Nb2RuCo3 in #166, +1.5% (0001) biaxial strain; DFT-r2SCAN; mean atomic volume: 13 Å³/atom
Cr3C2 in Cmcm, +2.4% uniaxial strain along [010], other dimensions held; DFT-r2SCAN; mean nearest-neighbor separation: 1.966 Å; distance from chromium to the closest atom in its first coordination shell: 1.939 Å; maximum first-shell Cr–neighbour separation r_max: 2.153 Å
Pt7Pd2 in P-31m; EAM (force field); mean atomic volume: 15 Å³/atom
CdHgZn2Te4 in #8, -1% (001) biaxial strain; optB86b-vdW; computed minimum vertical band gap: 0.289 eV
In6AlSb7 in #160, uniaxial strain ε = +0.75% along [1-100]; DFT-HSE06; computed VBM–CBM gap: 0.5 eV
InGa3As2Sb2 in #25; N12; mean atomic volume: 27 Å³/atom
Fe3Zn2Sn in #164; DFT-PBEsol; net magnetic moment μ: 0.9 μ_B/atom
CoNiC2 in #38, same cell size and shape as CoNiB2; DFT-PBEsol; mean nearest-neighbor separation: 1.859 Å; average distance from the C site to its first coordination shell: 1.979 Å
Nb8Mn in I4/mmm; HSE12s; mean atomic volume: 17 Å³/atom
TiMoCN in #160, P = 3 GPa; DFT-r2SCAN; computed VBM–CBM gap: 0.0 eV
Sn3SeTe2 in #164, uniaxial strain ε = -0.5% along [0001]; DFT-r2SCAN; mean atomic volume: 30 Å³/atom
Pu2O3 in P-3m1; DFT-HSE06 (remark: doubtful: it relaxed to a cell whose proportions differ from the given one's by over 8%); largest local spin magnetic moment μ_spin: 4.324 Bohr magnetons; vs expt.: ordered moment = 0.6 μB (powder, for Pu, neutron diffraction below the Neel temperature of 19 K)
Gd3In5O12 in Ia-3d; DFT-r2SCAN; mean atomic volume: 14 Å³/atom
Cs3H2F in P-3m1; PET-MAD-S 1.6 (machine-learned potential); mean atomic volume: 30 Å³/atom
Cs2ZnSi in Cmcm, -3% biaxial strain in the (001) plane, other dimensions held; DFT-PBEsol; electron effective mass: 0.53 m_0
Ni2Pd2Cu in #63; DFT-HSE06 (remark: doubtful: the cell isn't fully relaxed); computed VBM–CBM gap: 0.0 eV
SrBi2S4 in R-3m; SG4 (remark: doubtful: it includes the strain energy of another functional's geometry); formation energy: -0.8 eV per atom
Ag2PdO2 in #71, (010) plane strained biaxially by +2%, remaining dimensions unchanged; DFT-r2SCAN; computed minimum vertical band gap: 1.077 eV
C5H5Br5 in #14; rVV10; computed minimum vertical band gap: 3.238 eV
NpSi3 in P4/mmm; DFT-PBEsol; net magnetic moment μ: 0.0 μ_B/atom
NbReSTe3 in #156; r2SCAN+rVV10; mean atomic volume: 24 Å³/atom
Sc2PSb in P63/mmc, on the lattice of Sc2PBi; TM; electronic DOS in a window of about ±0.2 eV centered on the Fermi energy: 0.532 states/eV per atom
TlZnSbBr6 in P312, on the lattice of TlCdSbBr6; DFT (LDA); computed minimum vertical band gap: 2.515 eV
Rh2Pd3 in R-3m, +1.6% uniaxial strain along [1-100]; DFT-PBEsol; computed VBM–CBM gap: 0.0 eV